DFT (PBE) predicts that Co₈NiB₂Si₄ (space group I4̄2m) has a V/N of 10.2 Å^3/atom.
DFT-LDA predicts that BN (space group P6̄m2) (remark: doubtful: the k-points may have missed a band edge, or a crossing of bands) has an electron effective mass m* of 0.78 m₀.
vdW-DF predicts that CuNiTe₂ (space group R3̄m) has an average DOS within approximately ±0.2 eV of the Fermi level of 0.753 states/eV per atom and an average vF of 5.106 10⁵ m/s.
DFT (PBEsol) predicts that IrCo₂Al (space group Immm) (-0.5% strain applied along the [100] axis) has a net spin moment of 0.83 μB per atom.
DFT (PBEsol) predicts that CoGe₂ (space group Cmce) ((001) plane strained biaxially by +1%) has a maximum first-shell Co–neighbour separation r_max of 2.531 Å and a strain along the (001) plane normal of -0.667 %.
DFT (PBEsol) gives Al₄PSb₃ (space group Pmm2) a V/N of 26.8 Å^3/atom.
PET-OMat-S (machine-learned potential) gives Fe2CoMn (space group R-3m) a formation energy of 0.07 eV per atom.
DFT (PBEsol) predicts that Zr4CdAlC2 (space group P-6m2) (-0.75% biaxial strain in the (0001) plane) has an average DOS within approximately ±0.2 eV of the Fermi level of 0.588 states/eV per atom.
PBE+U predicts that Gd₅Pb₃Sn (space group P6₃/mcm) has a maximum local spin moment of 7.120 μ_B.
DFT-LDA predicts that bcc Ti has a V/N of 15.9 Å^3/atom. When Ti (Im-3m) is measured, the volume is 17.68 Å³/atom (298 K, diffraction).
DFT-LDA predicts that SnSi3O8 (space group C2/m) has a calculated band gap of 3.04 eV.
rev-vdW-DF2 gives Mo₂STe₃ (space group P3̄m1) ((0001) plane strained biaxially by -1.5%) a calculated band gap of 0.00 eV.
DFT (PBEsol) predicts that GeBiTe₂ (space group R3̄m) has an average DOS within approximately ±0.4 eV of the Fermi level of 0.451 states/eV per atom.
r2SCAN meta-GGA gives HfNbTi₂O₈ (space group Pmmm) (remark: doubtful) an average DOS within approximately ±0.4 eV of the Fermi level of 0.298 states/eV per atom and a DOS spin polarization near EF of 32.05 %.
DFT (PBEsol) predicts that HfSi₂O₆ (space group C222) has a V/N of 17.0 Å^3/atom.
SevenNet-l3i5 (machine-learned potential) gives elpasolite Rb₂KInF₆ ((001) plane strained biaxially by +2.4%) an elastic strain energy of 4.866 meV per atom and a mean biaxial stress (tension positive) of 1.507 GPa.